Crystal	Space group	Case	Theory	Remark	Result	experiment
MoO3	#57	-	HSE06	-	calculated band gap 2.62 eV	MoO3 (orthorhombic alpha-MoO3, Pnma): band gap 3.2 eV
TaTi3Mo4	#47	-	WC	-	density of states within about 0.2 eV of the Fermi level 1.500 states/eV per atom	-
HfSiO4	#113	-	r2SCAN	-	volume 10.1 Å³/atom	HfSiO4 (I41/amd): volume 10.73 Å³/atom (diffraction)
Au4AgIn	#12	-	HSE06	-	formation energy -0.12 eV/atom	-
CrVO4-type InPO4	-	-	OFR2	doubtful: it relaxed to a cell whose proportions differ from the given one's by over 8%	formation energy -2.00 eV/atom	-
ordered Hg0.4Zn0.6S	#160	+1% [11-20] uniaxial strain	SevenNet-l3i5 (machine-learned potential)	without LO-TO splitting	highest zone-center phonon frequency 313 cm-1	-
CV2	P-3m1	+2% uniaxial strain along [0001]	r2SCAN	-	lowest optical phonon at the zone centre (negative if imaginary) 213.8 cm⁻¹	-
CaGeF6	#148	-	PBEsol	without LO-TO splitting	highest zone-center phonon frequency 631 cm-1	-
NbMoS3Se	#156	-	HSE06+D3(BJ)	-	lowest optical phonon at the zone centre (negative if imaginary) 34.39 cm⁻¹	-
Ti2AgCu	#99	-	r2SCAN+SOC	-	density of states within about 0.2 eV of the Fermi level 0.562 states/eV per atom; mean Fermi velocity 3.843 10⁵ m/s	-
CaTiNiAs2	#119	-	PBEsol	-	volume 18.3 Å³/atom	-
ScLiO2	#166	-	LDA	-	hole mass (harmonic mean over directions) 1.121 m_e	-
ordered Cd0.4Zn0.6S0.6Te0.4	#160	-	SG4	-	formation energy -0.45 eV/atom	-
ordered Cs0.5KRb0.5AuP	#6	(001) plane strained biaxially by +2%	r2SCAN+D3(BJ)	-	volume 30.4 Å³/atom	-
Ta4Cu3AgAl4	#10	-	MACE-MPA-0 (machine-learned potential)	-	volume 14.9 Å³/atom	-
MgTi2Pd3	P4/mmm	-	PET-OMat-S (machine-learned potential)	-	lowest optical phonon at the zone centre (negative if imaginary) 73.46 cm⁻¹	-
ZrPdTe4	#164	-	PET-OMat-S (machine-learned potential)	-	elastic constant C44 9.65 GPa; Poisson's ratio (Hill average) 0.298; longitudinal speed of sound in a polycrystal 2.667 km/s; transverse speed of sound in a polycrystal 1.429 km/s; elastic Debye temperature 155.5 K	-
ordered Sn0.5Si0.5HfO4	#65	-	r2SCAN	-	hole mass (harmonic mean over directions) 1.908 m_e	-
ZrTiHf2O8	Immm	-	PET-OMAD-S (machine-learned potential)	-	volume 11.9 Å³/atom	-
Rh2CuAl9	#164	-	HSE06	-	volume 14.6 Å³/atom	-
Ba3AsBr3	Pm-3m	-	optB88-vdW	-	elastic constant C44 8.02 GPa; Poisson's ratio (Hill average) 0.293; longitudinal speed of sound in a polycrystal 3.535 km/s; transverse speed of sound in a polycrystal 1.912 km/s; elastic Debye temperature 185.5 K	-
ordered CdS0.2Se0.8	#82	-	PBEsol	-	bulk modulus 54 GPa	-
MnNiCu2	#139	-	HSE06	-	volume 12.7 Å³/atom	-
MoAs	#187	-2% [0001] uniaxial strain	r2SCAN	-	resistivity times mean free path, ρλ (in the basal plane) 13.93 10⁻¹⁶ Ω m²; resistivity times mean free path, ρλ (along c) 10.29 10⁻¹⁶ Ω m²; energy relative to the unstrained cell 6.624 meV/atom; uniaxial stress, positive in tension -6.567 GPa	-